First-principles data

According to PBEsol, NiSi (space group P4/mmm) has an E_form of -0.39 eV per atom. In the lab, NiSi (Pnma) shows a formation enthalpy of -21.41 kcal/mol (298 K).

At the PET-OMat-S (machine-learned potential) level, Ag2Sb2Se5S (space group No. 8) shows an E_form of -0.13 eV per atom.

At the r²SCAN level, Ti2Co2Pd (space group No. 127) shows an E_form of -0.32 eV per atom.

At the PBEsol level, CoPt3Ni2 (space group C2/m) shows an E_form of -0.07 eV per atom.

At the r2SCAN+rVV10 level, rutile TiO2 (space group No. 136) (remark: doubtful: it includes the strain energy of another functional's geometry) shows an E_form of -3.39 eV per atom. Experiment gives it a formation enthalpy of -218 kcal/mol (rutile, 298 K).

At the PBEsol level, Cr12AlGaGe2 (space group No. 202) shows an E_form of -0.13 eV per atom.

According to PBEsol, Sc3RuAl3Sn2 (space group No. 189) has an E_form of -0.66 eV per atom.

At the r2SCAN+D3(BJ) level, Ta5WRu4 (space group P4/mmm) shows an E_form of -0.33 eV per atom.

At the PBEsol level, RbNbI2Cl4 (space group No. 2) shows an E_form of -1.31 eV per atom.

At the HSE06+D3(BJ) level, NbW2S3Se3 (space group No. 8) (remark: doubtful: it includes the strain energy of another functional's geometry) shows an E_form of -0.90 eV per atom.

According to SevenNet-0 (machine-learned potential), Mg6Se4TeS (space group No. 8) has an E_form of -1.21 eV per atom.

According to GAM, ZrNi2Sn (space group No. 194) (remark: doubtful: it includes the strain energy of another functional's geometry) has an E_form of -0.47 eV per atom.

At the PET-OMAD-S (machine-learned potential) level, Cd4LaZn (space group No. 51) shows an E_form of -0.20 eV per atom.

According to SevenNet-0 (machine-learned potential), NbW3CoNi3Ge4 (space group No. 6) has an E_form of -0.21 eV per atom.

According to LDA, Sr3Bi2 (space group P-3m1) has an E_form of -0.96 eV per atom.

According to LDA, La2AlSi (space group No. 38) (remark: doubtful: it includes the strain energy of another functional's geometry) has an E_form of -0.57 eV per atom.

According to optB88-vdW, PdSeO3 (space group C2/m) has an E_form of -0.75 eV per atom.

According to LDA, Ge7Sb (space group R3m) has an E_form of 0.28 eV per atom.

According to optB86b-vdW, Ti2Os3RuSi2 (space group No. 224) (remark: doubtful: it includes the strain energy of another functional's geometry) has an E_form of -0.69 eV per atom.

At the LDA level, Au3InAl (space group No. 11) (remark: doubtful: it includes the strain energy of another functional's geometry) shows an E_form of -0.23 eV per atom.

At the MACE-MPA-0 (machine-learned potential) level, NaTaO3 (space group No. 161) shows an E_form of -2.81 eV per atom. When NaTaO3 (orthorhombic perovskite, Pnma) is measured, the formation enthalpy is -1378 kJ/mol (powder, 298 K, oxide melt solution calorimetry with thermochemical cycle).

According to PBEsol, Heusler GdPd2In has an E_form of -0.79 eV per atom.

At the MS-PBEl level, a sheet of MoTlOCl4 (space group C2) (1 layer) (remark: doubtful: it includes the strain energy of another functional's geometry) shows an E_form of -1.12 eV per atom.

According to HSE06, Ta4WRu (space group No. 123) (remark: doubtful: it includes the strain energy of another functional's geometry) has an E_form of -0.32 eV per atom.